Simulation summary

intermetallic Mg3Ru2Ga3 [P-62m], Ni-on-Ru substitution (Ni_Ru), on 1 of 6 sublattice sites
functional: r²SCAN
unit-cell edge length a: 7.091 Å
c-axis lattice parameter: 2.967 Å
mean distance between the dopant and its 11 nearest neighbours: 2.684 Å
volume change per atom: -1.077 %

Ag2Cu3 [P42/m]
functional: GGA-PBEsol
unit-cell edge length a: 5.944 Å
c-axis lattice parameter: 3.827 Å

AlTi2N MAX phase
functional: r²SCAN
unit-cell edge length a: 2.978 Å
c-axis lattice parameter: 13.61 Å
experimental value: a = 2.999, c = 13.65 Å

TaGe2 [P6222]
functional: r²SCAN
unit-cell edge length a: 4.972 Å
c-axis lattice parameter: 6.742 Å
volumetric mass density: 11.26 g/cm3
average nearest-neighbor distance: 2.659 Å
shortest nearest-neighbor distance: 2.652 Å
experimental value: a = 4.943 Å (CrSi2 type), density 11.392 g/cm³ (CrSi2 type, X-ray density)

In4PAs3 [Pmn2_1]
functional: HSE
unit-cell edge length a: 4.284 Å
length of lattice vector b: 17.14 Å
c-axis lattice parameter: 6.048 Å
volumetric mass density: 5.348 g/cm3
average nearest-neighbor distance: 2.608 Å
shortest nearest-neighbor distance: 2.565 Å

HgCd4S2Se3 [Cm]
functional: r²SCAN
unit-cell edge length a: 7.405 Å
length of lattice vector b: 4.275 Å
c-axis lattice parameter: 17.63 Å

CdI2-type ZrTe2, Ru-on-Zr substitution (Ru_Zr), on 1 of 9 sublattice sites
functional: r²SCAN+rVV10
unit-cell edge length a: 3.919 Å
c-axis lattice parameter: 6.777 Å
mean distance between the dopant and its 6 nearest neighbours: 2.765 Å
volume change per atom: -2.614 %

intermetallic Ba3Mg2Zn [P4/mmm]
functional: r²SCAN
unit-cell edge length a: 4.205 Å
c-axis lattice parameter: 13.22 Å
volumetric mass density: 3.737 g/cm3
average nearest-neighbor distance: 3.656 Å
shortest nearest-neighbor distance: 3.561 Å

Hf4Co7Si6 (hafnium cobalt silicide) [Im-3m], Al-on-Co substitution (Al_Co) (6-fold site), on 1 of 14 sublattice sites
functional: r²SCAN
unit-cell edge length a: 7.691 Å
mean distance between the dopant and its 6 nearest neighbours: 2.603 Å
volume change per atom: 2.268 %

Cu3Si2 [R-3m]
functional: r²SCAN
unit-cell edge length a: 2.682 Å
c-axis lattice parameter: 29.40 Å
volumetric mass density: 6.713 g/cm3
average nearest-neighbor distance: 2.469 Å
shortest nearest-neighbor distance: 2.458 Å

MoSi (molybdenum silicide) [P4/nmm]
functional: r²SCAN
unit-cell edge length a: 3.183 Å
c-axis lattice parameter: 5.499 Å

Sr4Au2N (strontium gold nitride) [I4/mmm]
functional: r²SCAN
unit-cell edge length a: 5.107 Å
c-axis lattice parameter: 15.82 Å
volumetric mass density: 6.103 g/cm3
average nearest-neighbor distance: 2.751 Å
shortest nearest-neighbor distance: 2.553 Å

NbTe4 (niobium telluride) [C2/c], Au-on-Nb substitution (Au_Nb), on 1 of 6 sublattice sites
functional: GGA-PBEsol
unit-cell edge length a: 9.265 Å
length of lattice vector b: 9.186 Å
c-axis lattice parameter: 6.964 Å
mean distance between the dopant and its 8 nearest neighbours: 3.151 Å
volume change per atom: 3.415 %

intermetallic Ag7Cu2 [R-3], Ni-on-Cu substitution (Ni_Cu), on 1 of 8 sublattice sites
functional: r²SCAN
unit-cell edge length a: 4.924 Å
c-axis lattice parameter: 20.63 Å
mean distance between the dopant and its 12 nearest neighbours: 2.782 Å
volume change per atom: -0.178 %

PdPt6CaSr2B2 [C2/m], Ag-on-Pt substitution (Ag_Pt), on 1 of 18 sublattice sites
functional: r²SCAN
unit-cell edge length a: 9.629 Å
length of lattice vector b: 5.557 Å
c-axis lattice parameter: 8.382 Å
mean distance between the dopant and its 2 nearest neighbours: 2.397 Å
volume change per atom: 0.689 %

Mg3Pd2AuGa3 [P-62m]
functional: r²SCAN
unit-cell edge length a: 7.353 Å
c-axis lattice parameter: 3.231 Å

hR24-WB3 [R-3m]
functional: r²SCAN
unit-cell edge length a: 5.197 Å
c-axis lattice parameter: 9.378 Å
volumetric mass density: 9.824 g/cm3
average nearest-neighbor distance: 1.870 Å
shortest nearest-neighbor distance: 1.715 Å

Zn3Hg2SeTe4 [R3m]
functional: HSE
unit-cell edge length a: 4.409 Å
c-axis lattice parameter: 53.94 Å
volumetric mass density: 6.509 g/cm3
average nearest-neighbor distance: 2.640 Å
shortest nearest-neighbor distance: 2.461 Å

intermetallic UFe4Al8 [C2/m], Cd-on-Al substitution (Cd_Al) (12-fold site), on 1 of 16 sublattice sites
functional: GGA-PBEsol
unit-cell edge length a: 10.02 Å
length of lattice vector b: 8.614 Å
c-axis lattice parameter: 4.964 Å
mean distance between the dopant and its 12 nearest neighbours: 2.774 Å
volume change per atom: 1.790 %

ZnN6 (zinc nitride) [P1], P-on-N substitution (P_N) (site 5 of 8), on 1 of 24 sublattice sites
functional: HSE
unit-cell edge length a: 5.945 Å
length of lattice vector b: 6.281 Å
c-axis lattice parameter: 7.588 Å
average distance from the impurity site to its closest neighbour: 1.600 Å
volume change per atom: 6.058 %

ZrHfS2Se2, 2D sheet
functional: r²SCAN
unit-cell edge length a: 3.734 Å
length of lattice vector b: 12.92 Å
thickness t measured between outermost atomic centres: 3.021 Å

intermetallic TiNb2Sn [P4_2/mmc], Ta-on-Nb substitution (Ta_Nb), on 1 of 16 sublattice sites
functional: r²SCAN
unit-cell edge length a: 5.244 Å
c-axis lattice parameter: 5.351 Å
mean distance between the dopant and its 14 nearest neighbours: 3.066 Å
volume change per atom: -0.052 %

NiBi2 [Pa-3], Sb substituting for Bi, 1 in 16
functional: r²SCAN
unit-cell edge length a: 6.520 Å
mean distance between the dopant and its 3 nearest neighbours: 2.606 Å
volume change per atom: -0.768 %

intermetallic Pt3AuZn4 [P4/mmm]
functional: r²SCAN
unit-cell edge length a: 2.862 Å
c-axis lattice parameter: 14.21 Å